Simulation summary

When Al2 As5 Ga2 In1 (R3m) is calculated with PET-MAD-S 1.6 (machine-learned potential), the Voigt–Reuss–Hill shear modulus is 36.57 GPa, the isotropic Young's modulus in the Voigt–Reuss–Hill (VRH) scheme is 91.96 GPa, the second-order elastic constant C11 is 117.5 GPa, the second-order elastic constant C12 is 38.82 GPa, the second-order elastic constant C13 is 30.98 GPa and the second-order elastic constant C33 is 132.1 GPa.

When Cd5 Hg1 S3 Te3 (P3m1) is calculated with PET-OMat-S (machine-learned potential), the Voigt–Reuss–Hill shear modulus is 13.07 GPa, the isotropic Young's modulus in the Voigt–Reuss–Hill (VRH) scheme is 35.43 GPa, the second-order elastic constant C11 is 58.93 GPa, the second-order elastic constant C12 is 33.58 GPa, the second-order elastic constant C13 is 27.81 GPa and the second-order elastic constant C33 is 71.86 GPa.

We ran PET-OMat-S (machine-learned potential) on FeNi3Si2 (Amm2) and found that its Voigt–Reuss–Hill shear modulus is 60.15 GPa, its isotropic Young's modulus in the Voigt–Reuss–Hill (VRH) scheme is 162.0 GPa and its maximum phonon frequency at Γ (simulation cell) is 383.9 cm⁻¹.

We ran SevenNet-0 (machine-learned potential) on ZnSnO₃ (zinc tin trioxide) (C2/m) and found that its Voigt–Reuss–Hill shear modulus is 41.95 GPa and its isotropic Young's modulus in the Voigt–Reuss–Hill (VRH) scheme is 112.2 GPa.

When Pd3Pt3Si2Ge (Pm) is calculated with PET-OMat-S (machine-learned potential), the Voigt–Reuss–Hill shear modulus is 50.92 GPa, the isotropic Young's modulus in the Voigt–Reuss–Hill (VRH) scheme is 139.7 GPa, the maximum phonon frequency at Γ (simulation cell) is 348.3 cm⁻¹, the PdPtGe–PdPtSi mixing energy (P1 endmembers as reference) is -8.633 meV/atom, the Poisson's ratio νH in the Hill approximation is 0.372 and the polycrystalline longitudinal sound velocity is 4.431 km s⁻¹.

We ran PET-OMAD-S (machine-learned potential) on Rh (Fm-3m) and found that its Voigt–Reuss–Hill shear modulus is 177.8 GPa, its isotropic Young's modulus in the Voigt–Reuss–Hill (VRH) scheme is 438.9 GPa, its second-order elastic constant C11 is 472.7 GPa, its second-order elastic constant C12 is 176.0 GPa, its second-order elastic constant C44 is 200.7 GPa and its Poisson's ratio νH in the Hill approximation is 0.234. As measured, Rh (Fm-3m) has a shear modulus of 147 GPa (fcc), a Young's modulus of 386.4 GPa (fcc, annealed), a C11 of 412.6 GPa (single crystal, 300 K), a C12 of 194 GPa (single crystal), a C44 of 184.1 GPa (single crystal, 300 K) and a Poisson's ratio of 0.26 (polycrystal, 295 K).

We ran PBEsol on Ge7 Si5 (P3m1) and found that its Voigt–Reuss–Hill shear modulus is 55.09 GPa, its isotropic Young's modulus in the Voigt–Reuss–Hill (VRH) scheme is 134.4 GPa, its second-order elastic constant C11 is 163.0 GPa, its second-order elastic constant C12 is 45.83 GPa and its second-order elastic constant C13 is 28.94 GPa.

We ran SevenNet-0 (machine-learned potential) on Cd1 Mg1 O6 Zn4 (R3) and found that its Voigt–Reuss–Hill shear modulus is 36.26 GPa, its isotropic Young's modulus in the Voigt–Reuss–Hill (VRH) scheme is 98.95 GPa, its second-order elastic constant C11 is 175.1 GPa, its second-order elastic constant C12 is 104.4 GPa, its second-order elastic constant C13 is 89.78 GPa and its second-order elastic constant C33 is 178.0 GPa.

When Cd1 Hg5 S4 Se4 Zn2 (Amm2) is calculated with Stillinger-Weber (force field), the Voigt–Reuss–Hill shear modulus is 25.71 GPa, the isotropic Young's modulus in the Voigt–Reuss–Hill (VRH) scheme is 68.07 GPa, the maximum phonon frequency at Γ (simulation cell) is 416.6 cm⁻¹, the Cd₃ZnS₂Se₂–Hg₃ZnS₂Se₂ mixing energy (Pmm2 endmembers as reference) is -0.360 meV/atom, the Poisson's ratio νH in the Hill approximation is 0.324 and the polycrystalline longitudinal sound velocity is 3.760 km s⁻¹.

We ran Stillinger-Weber (force field) on Hg4SeTe3 (Cm) and found that its Voigt–Reuss–Hill shear modulus is 15.22 GPa, its isotropic Young's modulus in the Voigt–Reuss–Hill (VRH) scheme is 40.97 GPa, its maximum phonon frequency at Γ (simulation cell) is 200.2 cm⁻¹, its Poisson's ratio νH in the Hill approximation is 0.346, its polycrystalline longitudinal sound velocity is 2.819 km s⁻¹ and its transverse wave speed cT in a polycrystalline solid is 1.368 km s⁻¹.

We ran PET-OMat-S (machine-learned potential) on Mo3WGe4Si4 (I4mm) and found that its Voigt–Reuss–Hill shear modulus is 139.1 GPa, its isotropic Young's modulus in the Voigt–Reuss–Hill (VRH) scheme is 330.9 GPa, its second-order elastic constant C11 is 390.5 GPa, its second-order elastic constant C12 is 51.34 GPa, its second-order elastic constant C13 is 83.98 GPa and its second-order elastic constant C33 is 377.4 GPa.

When CsScMoWO8 (P3m1) is calculated with PBE, the Voigt–Reuss–Hill shear modulus is 15.07 GPa, the isotropic Young's modulus in the Voigt–Reuss–Hill (VRH) scheme is 37.06 GPa, the maximum phonon frequency at Γ (simulation cell) is 976.3 cm⁻¹, the CsScMo₂O₈–CsScW₂O₈ mixing energy (P-3m1 endmembers as reference) is 0.034 meV/atom, the Poisson's ratio νH in the Hill approximation is 0.230 and the polycrystalline longitudinal sound velocity is 3.342 km s⁻¹.

We ran PET-OMat-S (machine-learned potential) on Pd1 Pt1 Si2 (Pmn2₁) and found that its Voigt–Reuss–Hill shear modulus is 64.87 GPa and its isotropic Young's modulus in the Voigt–Reuss–Hill (VRH) scheme is 171.1 GPa.

We ran PET-OMAD-S (machine-learned potential) on Ba3 Ge7 Pb2 (C2/m) and found that its Voigt–Reuss–Hill shear modulus is 18.85 GPa, its isotropic Young's modulus in the Voigt–Reuss–Hill (VRH) scheme is 48.53 GPa, its maximum phonon frequency at Γ (simulation cell) is 197.2 cm⁻¹, its Poisson's ratio νH in the Hill approximation is 0.287, its polycrystalline longitudinal sound velocity is 3.006 km s⁻¹ and its transverse wave speed cT in a polycrystalline solid is 1.643 km s⁻¹.

When Li1 Na1 Nb1 O6 Ta1 (R3) is calculated with MACE-MPA-0+D3(BJ) (machine-learned potential), the Voigt–Reuss–Hill shear modulus is 66.50 GPa, the isotropic Young's modulus in the Voigt–Reuss–Hill (VRH) scheme is 167.4 GPa, the second-order elastic constant C11 is 210.0 GPa, the second-order elastic constant C12 is 62.62 GPa, the second-order elastic constant C13 is 71.90 GPa and the second-order elastic constant C33 is 208.0 GPa.

We ran PBEsol on Ba2 O6 Sn1 Zr1 (Fm-3m) and found that its Voigt–Reuss–Hill shear modulus is 95.43 GPa, its isotropic Young's modulus in the Voigt–Reuss–Hill (VRH) scheme is 238.6 GPa, its BaZrO₃–BaSnO₃ mixing energy (Pm-3m endmembers as reference) is -29.12 meV/atom, its Poisson's ratio νH in the Hill approximation is 0.250, its polycrystalline longitudinal sound velocity is 6.527 km s⁻¹ and its transverse wave speed cT in a polycrystalline solid is 3.767 km s⁻¹.

When AlInGa6As8 (I-42m) is calculated with PET-MAD-S 1.6 (machine-learned potential), the Voigt–Reuss–Hill shear modulus is 38.14 GPa, the isotropic Young's modulus in the Voigt–Reuss–Hill (VRH) scheme is 95.06 GPa, the maximum phonon frequency at Γ (simulation cell) is 364.0 cm⁻¹ and the InGa₃As₄–AlGa₃As₄ mixing energy (P-4m2 endmembers as reference) is 0.568 meV/atom.

When In1 N5 Sc2 Y2 (C2/m) is calculated with PET-OMat-S+D3(BJ) (machine-learned potential), the Voigt–Reuss–Hill shear modulus is 114.0 GPa and the isotropic Young's modulus in the Voigt–Reuss–Hill (VRH) scheme is 280.4 GPa.

We ran MACE-MPA-0 (machine-learned potential) on Al7 Ba1 Ca1 Ga1 (P2) and found that its Voigt–Reuss–Hill shear modulus is 22.34 GPa, its isotropic Young's modulus in the Voigt–Reuss–Hill (VRH) scheme is 58.56 GPa, its maximum phonon frequency at Γ (simulation cell) is 333.3 cm⁻¹ and its BaCaAl₈–BaCaGa₈ mixing energy (Cmmm endmembers as reference) is 7.080 meV/atom.

We ran SevenNet-l3i5 (machine-learned potential) on Co2 P2 Re1 W1 (Pmn2₁) and found that its Voigt–Reuss–Hill shear modulus is 61.45 GPa and its isotropic Young's modulus in the Voigt–Reuss–Hill (VRH) scheme is 170.6 GPa.

We ran r2SCAN on SnSiGe2 (P-4m2) and found that its Voigt–Reuss–Hill shear modulus is 46.95 GPa, its isotropic Young's modulus in the Voigt–Reuss–Hill (VRH) scheme is 114.2 GPa, its SiGe–SnGe mixing energy (F-43m endmembers as reference) is 49.48 meV/atom, its Poisson's ratio νH in the Hill approximation is 0.216, its polycrystalline longitudinal sound velocity is 5.148 km s⁻¹ and its transverse wave speed cT in a polycrystalline solid is 3.097 km s⁻¹.

When As1 Ga1 In1 N1 (P3m1) is calculated with PET-OMat-S (machine-learned potential), the Voigt–Reuss–Hill shear modulus is 35.34 GPa, the isotropic Young's modulus in the Voigt–Reuss–Hill (VRH) scheme is 92.30 GPa, the second-order elastic constant C11 is 143.9 GPa, the second-order elastic constant C12 is 52.51 GPa, the second-order elastic constant C13 is 38.53 GPa and the second-order elastic constant C33 is 166.5 GPa.

We ran optB88-vdW on Ge2 Pb1 Se4 Sn1 (P4/mmm) and found that its Voigt–Reuss–Hill shear modulus is 31.82 GPa, its isotropic Young's modulus in the Voigt–Reuss–Hill (VRH) scheme is 79.16 GPa, its maximum phonon frequency at Γ (simulation cell) is 131.3 cm⁻¹, its Poisson's ratio νH in the Hill approximation is 0.244, its polycrystalline longitudinal sound velocity is 3.934 km s⁻¹ and its transverse wave speed cT in a polycrystalline solid is 2.290 km s⁻¹.

We ran SevenNet-l3i5 (machine-learned potential) on Al1 In4 Sb5 (Cm) and found that its Voigt–Reuss–Hill shear modulus is 13.11 GPa, its isotropic Young's modulus in the Voigt–Reuss–Hill (VRH) scheme is 35.31 GPa, its Poisson's ratio νH in the Hill approximation is 0.347, its HV (empirical estimate) is 1.979 GPa, its polycrystalline longitudinal sound velocity is 3.289 km s⁻¹ and its transverse wave speed cT in a polycrystalline solid is 1.593 km s⁻¹.